1. tetragonal NbZrO$_4$ (space group P4/mmm), +3.6% axial strain in the [110] direction: DFT-LDA density of states within about 0.2 eV of the Fermi level 0.687 states/eV per atom
2. rhombohedral Ta$_3$Fe$_3$S$_8$ (space group R$\bar{3}$m), lattice parameters set to Ru$_3$Fe$_3$S$_8$ values: GGA-PBEsol (remark: doubtful) density of states within about 0.4 eV of the Fermi level 0.709 states/eV per atom, spin polarisation near the Fermi level -29.33 %, largest spin moment on one atom 1.750 μB
3. vacancy-ordered double perovskite Rb2TeCl6 (space group Fm-3m), -1.2% biaxial strain in the (001) plane: PET-MAD-S 1.6 (machine-learned potential) volume 30 Å³/atom; vs experiment: unstrained Rb2TeCl6 (Fm-3m): volume = 29.66 Å³/atom (diffraction)
4. trigonal W$_2$S$_3$Se (space group P3m1), under 1.5 GPa pressure: PBEsol0 calculated band gap 1.8 eV
5. cubic Zn$_4$TeSe$_3$ (space group P$\bar{4}$3m), under 4 GPa pressure: GGA-PBE lattice constant a 5.725 Å, density 5.539 g/cm³, mean distance to the nearest neighbour 2.466 Å, shortest distance from Te to its first shell of neighbours 2.569 Å, longest distance from Te to its first shell of neighbours 2.569 Å, change in volume -6.315 %
6. trigonal TiSiC$_2$ (space group P3m1), +2% biaxial strain in (0001), no Poisson relaxation: HSE calculated band gap 1.9 eV
7. orthorhombic Al$_4$PAs$_2$Sb (space group Pmm2), +0.8% axial strain in the [100] direction: HSE06@PBE calculated smallest direct gap 1.425 eV
8. tetragonal Ge$_5$SiN$_8$ (space group I$\bar{4}$): DFT-LDA mean electron effective mass 0.28 m_e
9. wurtzite MgS: PET-OMAD-S (machine-learned potential) volume 23 Å³/atom; vs experiment: MgS (Fm-3m): volume = 17.61 Å³/atom (diffraction)
10. trigonal GeSiC$_2$ (space group P3m1): GGA-PBEsol formation energy 0.1 eV/atom
11. trigonal ScCu$_2$InO$_4$ (space group P$\bar{3}$m1): r²SCAN bulk modulus 145 GPa
12. CuAu-ordered Ga$_2$AsP, under biaxial strain of -1.5% in the (001) plane: PBE+D3(BJ) mean electron effective mass 0.07 m_e
13. stannite Cu2HgSiTe4 (space group I-42m), -3.6% biaxial strain in the (001) plane: MACE-MPA-0 (machine-learned potential) volume 28 Å³/atom
14. trigonal LaLuSc$_2$O$_6$ (space group P$\bar{3}$m1), under biaxial strain of +1% in the (0001) plane: GGA-PBEsol calculated band gap 3.0 eV
15. BN (space group P-6m2), started as P-6m2: r2SCAN+rVV10 elastic constant C33 42.39 GPa, elastic constant C44 6.70 GPa, Poisson's ratio (Hill average) 0.221; vs experiment: BN (cubic, F-43m): Poisson's ratio = 0.12
16. hexagonal diamond Si (space group P63/mmc), -1% uniaxial strain along [1-100]: DFT-LDA calculated band gap 0.2 eV; vs experiment: unstrained Si (4-layer polytype, P63/mmc): band gap = 1.2 eV (optical transmission)
17. Li2O (space group Pn-3m), at 2 GPa: DFT-LDA lowest optical phonon at the zone centre (negative if imaginary) -157.8 cm⁻¹
18. rhombohedral Hf$_2$CP (space group R$\bar{3}$m): DFT-LDA density 11.48 g/cm³, mean distance to the nearest neighbour 2.377 Å, lattice constant a 3.383 Å, lattice constant c 17.51 Å, mean distance from the P site to its 6 nearest neighbours 2.580 Å
19. tetragonal Bi$_2$ScAlO$_6$ (space group P4/mmm), under 16 GPa pressure: r²SCAN (remark: doubtful) hole mass (harmonic mean over directions) 1.362 m_e
20. orthorhombic Ga$_4$NAs$_3$ (space group Cmmm): WC density of states within about 0.2 eV of the Fermi level 0.455 states/eV per atom
21. orthorhombic perovskite KNbO$_3$: GGA-PBE energy relative to the Pm-3m structure -17.43 meV/atom
22. monoclinic HfPtSe$_4$ (space group P2/m): PBE+D3(BJ) (remark: without LO-TO splitting) highest zone-center phonon frequency 224 cm-1
23. wurtzite MgSe, +1.8% shear deformation between [0001] and [11$\bar{2}$0]: GGA-PBEsol hole mass (harmonic mean over directions) 0.526 m_e, energy relative to the unstrained cell 0.361 meV/atom, shear stress 0.247 GPa
24. tetragonal SiGe$_3$ (space group P$\bar{4}$m2): DFT-LDA lowest optical phonon at the zone centre (negative if imaginary) 88.75 cm⁻¹
25. SD-Li$_2$PNO$_2$, under biaxial strain of +1% in the (010) plane: GGA-PBEsol (remark: doubtful) hole mass (harmonic mean over directions) 5.139 m_e
26. tetragonal SnF$_4$ (space group I4/mmm), under biaxial strain of -1.6% in the (001) plane: DFT-LDA hole mass (harmonic mean over directions) 2.678 m_e, energy relative to the unstrained cell 8.077 meV/atom, mean in-plane stress, positive in tension -5.799 GPa
27. rhombohedral MgCd$_3$Hg$_3$Te$_7$ (space group R3m), under biaxial strain of +1% in the (0001) plane: PET-OMat-S (machine-learned potential) energy relative to the unstrained cell 1.468 meV/atom, mean in-plane stress, positive in tension 0.647 GPa
28. hexagonal Al$_2$H$_3$P$_3$O$_9$ (space group P6$_3$/m): GGA-PBE volume 12 Å³/atom; vs experiment: volume = 11.26 Å³/atom (291 K, diffraction)
29. orthorhombic GaAl$_3$PSbAs$_2$ (space group Amm2): HSE06@PBE calculated smallest direct gap 1.356 eV
30. tetragonal Mg$_2$VP$_2$O$_9$ (space group I4cm): r²SCAN largest spin moment on one atom 1.090 μB
31. orthorhombic Zr$_2$CrSi$_6$ (space group C222), under biaxial strain of -2.4% in the (100) plane: GGA-PBE lattice constant a 4.860 Å, lattice constant b 8.330 Å, lattice constant c 6.502 Å, density 5.084 g/cm³, mean distance to the nearest neighbour 2.510 Å, shortest distance from Zr to its first shell of neighbours 2.602 Å
32. Pb2HfRuO6 (space group I4mm): GGA-PBEsol (remark: doubtful) largest spin moment on one atom 1.357 μB